First-principles data

| Formula | Symmetry | System | experimental value | Theory | Remark | Average volume per atom [Å³ per atom] |
|---|---|---|---|---|---|---|
| Al2Cr2C3 | C2/m | - | - | SevenNet-l3i5 (machine-learned potential) | - | 10.2 |
| Zn4CoMn5 | P4/mmm | - | - | DFT-HSE06 | - | 15.0 |
| C18H8N4O2 | C2/m | - | volume 10.04 Å³/atom (296 K, diffraction) | r²SCAN+D3(BJ) | - | 9.6 |
| Re2Nb2S5Te3 | P3m1 | -2% isotropic strain within the (0001) plane | - | BEEF-vdW | - | 21.2 |
| L12 Pd3Fe | - | - | - | DFT-r2SCAN | - | 14.4 |
| Li2CdGeTe4 | I-42m | - | - | DFT-PBEsol | - | 30.2 |
| IrSrBa2O6 | Fm-3m | - | IrSrBa2O6 (R-3m): volume 15.63 Å³/atom (298 K, diffraction) | DFT-PBEsol | doubtful | 15.4 |
| Sn2CdZnCu4S8 | C2 | -2% isotropic strain within the (001) plane | - | DFT-PBEsol | - | 19.7 |
| C3Br3N3 | C2/c | - | - | HSE06+D3(BJ) | - | 19.0 |
| NbZr2Ru4Ge2Si2 | Immm | - | - | DFT-HSE06 | - | 15.5 |
| Ba8Sn3GeP8 | P1 | -1.6% biaxial strain in the (001) plane | - | DFT-r2SCAN | - | 30.9 |
| 3R-copper(I) aluminate | - | - | volume 10.04 Å³/atom (diffraction) | DFT-r2SCAN | - | 9.9 |